First-principles data

1. ordered InTe₀.₅Se₀.₂₅S₀.₂₅ (space group R3m), biaxially strained by +1.5% in the (0001) plane: r2SCAN+D4 atomic volume 32.5 Å3/atom
2. Fe₃PtPd₂Ni₂ intermetallic (space group Amm2): GGA-PBEsol lattice constant a 2.632 Å, lattice constant b 14.77 Å, unit cell dimension c 5.194 Å, calculated density 11.40 g cm⁻³, average nearest-neighbor distance 2.513 Å, minimum first-shell distance around Fe 2.449 Å
3. CoPt₄ intermetallic (space group I4/mmm): r2SCAN-L electronic DOS in a window of about ±0.2 eV centered on the Fermi energy 1.325 states/eV per atom, spin polarization P close to the Fermi level -21.51 %, maximum atom-resolved spin moment 2.063 Bohr magnetons
4. CaMnPH (space group P6₃mc): MACE-MPA-0 (machine-learned potential) (remark: not the ground state; without LO-TO splitting) highest-frequency Γ mode without LO–TO splitting 1201 cm⁻¹
5. WRh3 (space group I4/mmm): r2SCAN meta-GGA calculated density 14.51 g cm⁻³, average nearest-neighbor distance 2.671 Å, lattice constant a 3.834 Å, unit cell dimension c 15.34 Å, d_min(W–any atom) 2.670 Å
6. Rh₂Al₃ intermetallic (space group Fddd): AM05 theoretical band gap 0.00 eV
7. Tl2SnBr6 (space group Fm-3m): r2SCAN meta-GGA heat of formation -1.02 eV per atom
8. ZnSiSbAs (space group I2₁2₁2₁): r2SCAN meta-GGA Debye temperature ΘD from the average sound velocity 327.0 K
9. C16H24B2P2 (space group P-1), at 1 GPa: r2SCAN+D3(BJ) longest P bond length in the first coordination shell 1.892 Å, volumetric strain -6.669 %
10. La2Rh4PdBi3 (space group P-4m2): HSE06 hybrid DFT (remark: without LO-TO splitting) highest-frequency Γ mode without LO–TO splitting 219 cm⁻¹
11. TaPCl (space group Cm): r2SCAN meta-GGA (remark: doubtful: it includes the strain energy of another functional's geometry) heat of formation -0.70 eV per atom
12. wurtzite InAs (space group P63mc), +0.8% biaxial strain in the (10-10) plane: GFN1-xTB (tight binding) atomic volume 28.3 Å3/atom; vs experiment: unstrained InAs (F-43m): volume = 27.79 Å³/atom (diffraction)
13. CaTiIrAl (space group P4/nmm), -1.5% biaxial strain in the (110) plane: GGA-PBEsol (remark: doubtful: the average over energy may be far from the value at the Fermi level itself, and can even change the other way) electronic DOS in a window of about ±0.2 eV centered on the Fermi energy 0.334 states/eV per atom
14. tungsten vanadium chromium nitride (W₃VCrN₅) (space group R3m): GGA-PBEsol (remark: not the ground state) magnetization M 0.29 μ_B/atom
15. silver sodium indium telluride (AgNaIn₂Te₄) (space group Pmm2): PET-OMAD-S (machine-learned potential) atomic volume 35.2 Å3/atom
16. Hg5ZnSe5Te (space group P3): PET-OMat-S (machine-learned potential) (remark: without LO-TO splitting) highest-frequency Γ mode without LO–TO splitting 177 cm⁻¹